Simulation summary

[r2SCAN+D3] perovskite TaKO3: bulk modulus = 213 GPa; vs measured: bulk modulus = 235 GPa (cubic perovskite, adiabatic)
[vdW-DF3-opt2] cubic ZrC: elastic constant C33 = 488 GPa, elastic constant C44 = 153 GPa, elastic constant C66 = 153 GPa; vs measured: C44 = 160 GPa (rock salt (B1))
[BLYP] rock-salt CaO (No. 225): elastic constant C33 = 190 GPa, elastic constant C44 = 76.1 GPa, elastic constant C66 = 76.1 GPa; vs measured: C44 = 81 GPa (NaCl type, single crystal, 298 K, adiabatic)
[rev-vdW-DF2] cubic CeB6 (No. 221): elastic constant C33 = 489 GPa, elastic constant C44 = 78.0 GPa, elastic constant C66 = 78.0 GPa; vs measured: C44 = 79 GPa (CsCl-type)
[optB88-vdW] NdIr2 (Fd-3m): energy of formation = -0.8 eV/atom; vs measured: formation enthalpy = -203 kJ/mol (give or take 0.016, by direct synthesis calorimetry)
[r2SCAN0] WAl4 (Cm): net moment = 0.0 μB/atom
[LAK] orthorhombic PbCsI2Br (No. 62): lattice constant a = 9.221 Å, lattice constant b = 11.809 Å, lattice constant c = 8.663 Å
[r²SCAN] orthorhombic CdCs2Ge3S8 (No. 19): lattice constant a = 7.504 Å, lattice constant b = 12.984 Å, lattice constant c = 17.238 Å; vs measured: a = 7.419, b = 12.51, c = 17.084 Å (293 K, diffraction, on the paper's own axes)
[HSE] Bi4Ge3O12 (I-43d): calculated band gap = 5.0 eV; vs measured: band gap = 4.1 eV (eulytite, 298 K, approximate)
[MS2] heazlewoodite (Ni3S2): spin moment of Ni = 0.39 μB
[vdW-DF-cx] Be2SiO4 (R-3): elastic constant C33 = 371 GPa, elastic constant C44 = 81.9 GPa, elastic constant C66 = 87.1 GPa; vs measured: C33 = 391 GPa (phenacite, single crystal, 298 K), C44 = 91.4 GPa (phenacite, single crystal, 298 K)
[G0W0 from r2SCAN, plus r2SCAN's shift by spin-orbit coupling] Ba2B10O17 (P-1), on the r2SCAN structure: calculated band gap = 9.0 eV